compound, space group, system, functional, volume [A^3/atom], lab value
Ni2CuBiO6, No. 58, -, r²SCAN+U+rVV10, 10.7, -
V2TiO6, No. 92, -, r²SCAN+U, 11.2, -
WBi6O12, No. 148, -, r²SCAN+rVV10, 15.2, -
C3Sb5As, No. 12, -, r²SCAN+rVV10, 22.7, -
Ti4GaB7, Cmmm, no spin, r2SCAN, 9.7, -
P2Se5, P-1, no spin, r2SCAN, 31.8, "P2Se5 (P21/c): volume 26.97 Å³/atom (295 K, diffraction)"
AgNa2O2, No. 71, -, r2SCAN, 14.6, -
Ca5GeP2, No. 119, -, r2SCAN, 31.0, -
Rh3MnSb4, No. 11, -, r²SCAN+rVV10, 19.8, -
Co3NiSn2, P3, -, r2SCAN, 15.4, -
AlLaSi2, No. 164, -, r2SCAN, 21.8, volume 21.80 Å³/atom (diffraction)
Li9Fe10Se12S8, I-4, -, r²SCAN+rVV10, 21.4, -
Sc4YN5, No. 194, -, r2SCAN, 14.2, -
Li2Ba4Hf5Ta6O23, P-3m1, -, r2SCAN, 13.2, -
ScAu, Pm-3m, -, r2SCAN, 19.4, volume 19.14 Å³/atom (diffraction)
Zr2Fe3NaO9, No. 165, -, r2SCAN, 11.5, -
IrI2Br2, P-1, -, r²SCAN+rVV10, 32.0, -
LaScC2, P-1, -, r²SCAN+rVV10, 17.1, -
ScZrTa3Os5, R3m, -, r2SCAN, 16.2, -
BiAlK, No. 15, -, r2SCAN, 36.6, -
Pt2Co4Ba, No. 147, -, r2SCAN, 17.8, -
IrCr2Se5, No. 15, -, r²SCAN+rVV10, 18.5, -
Ba2CuSe3, Amm2, -, r2SCAN, 29.4, -
MnLaF6, No. 2, -, HSE06, 13.8, -
Ra2Sb2Te3, No. 166, -, rev-vdW-DF2, 45.5, -
Mn2Rh2S5, C2/m, -, r²SCAN+rVV10, 17.3, -
TaMoMn4, P63mc, -, r2SCAN, 14.0, -
LiBaH3, Pm-3m, -, r2SCAN, 12.8, -
Cu3BaSbO5, No. 12, -, r2SCAN, 14.9, -
rhombohedral LaFeO3, R-3c, -, r²SCAN+U, 12.2, "LaFeO3 (Pnma): volume 12.10 Å³/atom (50 K, diffraction)"
W3N5, Cm, -, r2SCAN, 11.0, -
cubic V2FeO4, -, -, HSE06+D3, 10.5, volume 10.79 Å³/atom (diffraction)